Computed values

According to r²SCAN, the PtIr4V5(1 1 0) surface in P4/mmm (slab thickness = 7.7 Å) has a vacuum work function of 4.88 eV. At the PBEsol level, the NiPd2Te2(0 1 0) surface in Ibam (slab thickness = 22.5 Å) shows a vacuum work function of 4.50 eV. According to HSEsol, a (010) film of Ir2Pt (about 12 Å thick, with Cu for the outermost Ir) has a vacuum work function of 5.05 eV. At the rVV10 level, a 2D sheet of ordered In0.5Ga0.5S0.5Te0.5 in P-3m1 (3-layer) (remark: doubtful) shows a vacuum work function of 5.36 eV. According to r²SCAN, the (100) surface of Ca2Rh in I4/mcm (10.4 Å film) has a vacuum work function of 2.60 eV. At the rVV10 level, a 2D sheet of OsO2Cl2 in I4/mmm (3-layer) (remark: doubtful: the cells may be in different spin or electronic states, so their differences needn't come from the stated change) shows a vacuum work function of 7.16 eV. According to r²SCAN, the (110) surface of Sc5RhPd4 in P4/mmm (9.2 Å film) has a vacuum work function of 3.69 eV. In experiments on TiTe2 (1T-CdI2 type, P-3m1), the work function is 5.5 eV ((001) face, very-low-energy electron diffraction). According to mBEEF, a sheet of TiTe2 in R-3m (1 layer) has a vacuum work function of 5.11 eV. At the PBEsol level, the Rh2Ca2Sb(1 0 0) surface in C2/c (slab thickness = 4.8 Å) shows a vacuum work function of 3.32 eV. In the lab, VSe2 (P-3m1) shows a work function of 5 eV (film, 1 layer, 300 K, synchrotron photoemission). At the HLE17 level, a 2D sheet of 2H-VSe2 (3-layer) shows a vacuum work function of 6.97 eV. At the HSE06 level, the BiSn2Ag(0 1 0) surface in P21/m (slab thickness = 13.0 Å) shows a vacuum work function of 4.28 eV. At the r²SCAN level, the Ru5TiSi4(1 1 0) surface in P4/mmm (slab thickness = 4.2 Å) shows a vacuum work function of 4.62 eV. At the LDA level, the (10-10) surface of Zr2Ga in P63/mmc (8.3 Å film) shows a vacuum work function of 3.99 eV. According to r²SCAN, a Bi-for-Se substitution (Bi_Se) (site 2 of 3) in a sheet of Ta2NiSe6 (1-in-18 replacement) (remark: doubtful) has a vacuum work function of 5.05 eV. At the mBEEF level, a 2D sheet of Ta2Se shows a vacuum work function of 3.90 eV. According to PBEsol, the (100) surface of Ca2Ni2Zn in Immm (4.1 Å film) has a vacuum work function of 3.21 eV.